Calculations on ordered CdS0.8Se0.2(11-20) (space group R3m) (8.3 Å slab) with r²SCAN yield a mean nearest-neighbour distance of 2.498 Å, a slab thickness between the outermost nuclei of 7.034 Å and a shortest nearest-neighbor distance of 2.467 Å.
With r²SCAN+rVV10, we obtain for I substituting for Br in RuBr3 (space group P63/mcm) (1 in 18) an electronic density of states near the Fermi level (within about 0.4 eV) of 0.559 states/eV per atom.
With HSEsol, we obtain for ordered Sc0.5In0.5N(11-20) (space group R-3m) (6.6 Å slab) an ionization potential of 5.0 eV.
With LDA, we obtain for Au2InGa2 (space group P63/mmc) an electronic density of states near the Fermi level (within about 0.2 eV) of 0.337 states/eV per atom.
Calculations on Re3N(11-20) (space group P-6m2) (7.0 Å slab) with PBEsol yield a mean nearest-neighbour distance of 2.179 Å, a slab thickness between the outermost nuclei of 5.520 Å and a shortest nearest-neighbor distance of 1.963 Å.
Calculations on bismuth tellurochloride (space group P63mc) with SevenNet-0+D3(BJ) (machine-learned potential) yield a formation energy per atom of -0.7 eV/atom. In experiments on it, the formation enthalpy is -165 kJ/mol (give or take 0.023, at 298 K, from vapour pressures).
With PBEsol, we obtain for Mg (space group R-3m) a cell length a of 3.166 Å, a lattice parameter c of 23.36 Å, a volumetric mass density of 1.791 g/cm^3, a mean nearest-neighbour distance of 3.166 Å and a shortest nearest-neighbor distance of 3.166 Å. Experimentally, Mg (HCP, P63/mmc) has a density of 1.74 g/cm³ (298 K).
Calculations on InS (space group P-6m2) with PBE+D3(BJ) yield an average volume per atom of 26 Å3/atom. When InS (Pnnm) is measured, the volume is 23.29 Å³/atom (diffraction).
Calculations on a free-standing 2D crystal of arsenic triselenide (space group C2/m) (4L) with PBE0@PBE yield a computed energy band gap of 1.7 eV. As measured, bulk As2Se3 (amorphous) has an optical gap of 1.76 eV (300 K, liquid quenched).
Calculations on a free-standing 2D crystal of orthorhombic tin selenide (space group Pnma) (4L) with WC yield a computed lowest direct band-gap energy E_dir of 0.812 eV. Experiment gives bulk SnSe (Pnma) a smallest direct gap of 1.3 eV.
With PBE, we obtain for Ti2NbVO8 (space group C222) an average volume per atom of 12 Å3/atom.
With r²SCAN, we obtain for Co2NiSi6 (space group P-3m1) an electronic density of states near the Fermi level (within about 0.4 eV) of 0.216 states/eV per atom.